Simulation summary

When monoclinic C₂₀H₁₄S₂ in P2₁/c is calculated with r2SCAN+rVV10, the cell volume per atom is 9.7 Å^3/atom. Measurements on C20H14S2 (P21/c) find a volume of 10.11 Å³/atom (93 K, diffraction). When orthorhombic In₁₄SnSb in Amm2 is calculated with r2SCAN, the cell volume per atom is 27.0 Å^3/atom. When monoclinic Na₂Ni₂RuO₆ in C2/m is calculated with r2SCAN+U, the cell volume per atom is 11.2 Å^3/atom. We ran r2SCAN on rhombohedral Mg₂HfZn₉ in R-3m and found that its cell volume per atom is 15.6 Å^3/atom. We ran r2SCAN on Li2CaNb2O7 in Imm2 and found that its cell volume per atom is 11.7 Å^3/atom. When monoclinic Ba₆SrCa₅ in C2/m is calculated with r2SCAN, the cell volume per atom is 55.6 Å^3/atom. When tetragonal AgBeCl₄ in I-4 is calculated with r2SCAN+rVV10, the cell volume per atom is 23.1 Å^3/atom. When tetragonal CrNi₆Ir in I4/mmm is calculated with r2SCAN, the cell volume per atom is 11.3 Å^3/atom. We ran r2SCAN on monoclinic LaCu₂Sn₂ in C2/m and found that its cell volume per atom is 21.6 Å^3/atom. As measured, LaCu2Sn2 (P4/nmm) has a volume of 20.94 Å³/atom (diffraction). We ran r2SCAN+rVV10 on cubic ordered In₂.₅Ga₀.₅Cl₄ in F-43m and found that its cell volume per atom is 34.0 Å^3/atom. We ran r2SCAN on orthorhombic Ca₂CuHfSe₅ in Cmc2₁ and found that its cell volume per atom is 23.2 Å^3/atom. We ran r2SCAN on orthorhombic LaNi₅P₂ in Immm and found that its cell volume per atom is 13.5 Å^3/atom.